DFT results

According to PBE+D3(BJ), a nanosheet of ordered GaTe$_{0.5}$Se$_{0.5}$ in #186 (4L) (remark: doubtful) has an electron affinity of 5.04 eV. At the PBE+D3(BJ) level, a nanosheet of InTe (indium telluride) in #194 (2L) shows a mean distance to the nearest neighbour of 2.824 Å, a height between the outermost atoms of 14.39 Å and a mean spacing of the layers of 8.793 Å. At the DFT (PBEsol) level, Ag$_{2}$FeNi$_{3}$O$_{8}$ (silver iron nickel oxide) in #166 (remark: doubtful) shows a density of states within about 0.4 eV of the Fermi level of 0.512 states/eV per atom and a spin polarisation near the Fermi level of -46.46 %. At the r2SCAN meta-GGA level, the (100) facet of o-HfO$_{2}$ in #29 (slab thickness = 10.4 Å) (remark: doubtful: a label or description may not fit the structure that was computed) shows an ionization energy of 7.50 eV. At the DFT (PBE) level, TiCoSi (titanium cobalt silicide) in #189 shows a lattice constant a of 6.024 Å, a lattice constant c of 3.715 Å, a density of 5.757 g/cm³, a mean distance to the nearest neighbour of 2.415 Å and a shortest distance between two atoms of 2.329 Å. According to DFT (PBE), ordered Ta$_{0.5}$Nb$_{0.5}$Ru in #123 has a volume of 16.1 Å³/atom. According to MACE-MPA-0 (machine-learned potential), Ag substituting for Cu (site 3 of 3) in eta2-AlCu in C2/m (1 in 15) has a substitution energy of 0.66 eV. At the DFT (PBE) level, ordered Mg$_{0.25}$Cd$_{0.25}$Zn$_{0.5}$O in #121 shows a mean electron effective mass of 0.18 m_e. At the HSEsol level, the (11$\bar{2}$0) facet of ordered Mg$_{0.4}$Cd$_{0.2}$Zn$_{0.4}$S in #160 (slab thickness = 5.9 Å) shows a calculated smallest direct gap of 3.611 eV. According to DFT-LDA, ordered GaAs$_{0.2}$Sb$_{0.8}$ in #8 has a calculated band gap of 0.00 eV. Experiment gives GaAs0.2Sb0.8 (alloy, F-43m) a band gap of 0.68 eV (polycrystal, 300 K, optical). At the DFT (PBE) level, a nanosheet of 3R-MoS$_{2}$ (3L) (remark: doubtful) shows an ionization energy of 5.10 eV. Experiment gives MoS2 (2H monolayer, P63/mmc) an ionisation energy of 6.02 eV (monolayer, UPS). At the DFT-LDA level, the (10$\bar{1}$0) facet of GaN (gallium nitride) (slab thickness = 5.6 Å) (remark: doubtful: it includes the strain energy of another functional's geometry) shows a surface energy of 1.67 J/m2. At the DFT (PBEsol) level, Ta$_{2}$NbN$_{3}$ (tantalum niobium nitride) in #155 (remark: doubtful: it includes the strain energy of another functional's geometry) shows an energy of mixing from TaN and NbN in the P-6m2 structure of -2.811 meV/atom. According to DFT (PBE), the (100) facet of β-Ga$_{2}$O$_{3}$ in #12 (slab thickness = 11.9 Å) (remark: doubtful: it includes the strain energy of another functional's geometry) has a surface energy of 0.51 J/m2. According to DFT-LDA, Ge substituting for P (site 2 of 2) in B5P3As2 in Imm2 (1 in 9) (remark: doubtful: it includes the strain energy of another functional's geometry) has a substitution energy of 1.92 eV. At the r2SCAN meta-GGA level, a substitutional In impurity at the Ge site (7-fold site) in NaGe$_{5}$ (sodium germanide) in #113 (10% In doping) shows a lattice constant a of 5.652 Å, a lattice constant c of 8.124 Å, a mean distance from the doped site to its 7 nearest neighbours of 2.935 Å and a change in volume per atom of 4.742 %. According to DFT (PBE), the (001) facet of GeSb in #225 (slab thickness = 14.3 Å) (remark: doubtful: it includes the strain energy of another functional's geometry) has a surface energy of 0.28 J/m2. According to DFT (PBEsol), TiMoN$_{2}$ (titanium molybdenum nitride) in #164 has a formation energy of -1.16 eV/atom. At the DFT-LDA level, the (110) surface of Li2PdIn in F-43m (8.9 Å film) shows a calculated band gap of 0.00 eV. According to PW91, a substitutional Cd impurity at the Al site (site 5 of 6) in Al$_{6}$P$_{2}$AsSb$_{3}$ in #25 (substituted fraction x = 1/24) (remark: doubtful) has a net spin moment of the cell of 0.029 μB and a largest spin moment on one atom of 0.003 μB. According to AM05, a substitutional S impurity at the N site in TiNbN$_{2}$ (titanium niobium nitride) in #141 (12.5% S doping) has a density of states within about 0.4 eV of the Fermi level of 0.439 states/eV per atom. At the DFT-LDA level, a nanosheet of PtS$_{2}$ (platinum sulfide) in #164 (3L) shows an ionization energy of 5.60 eV. According to PET-OMat-S (machine-learned potential), ordered PbGe$_{0.5}$Si$_{1.5}$N$_{4}$ in #6 has a highest zone-centre vibration of the computed cell of 941.5 cm⁻¹. According to BLYP, the (10$\bar{1}$1) facet of Mg-Al compound MgAl$_{2}$ in #164 (slab thickness = 10.1 Å) has a work function of 3.01 eV.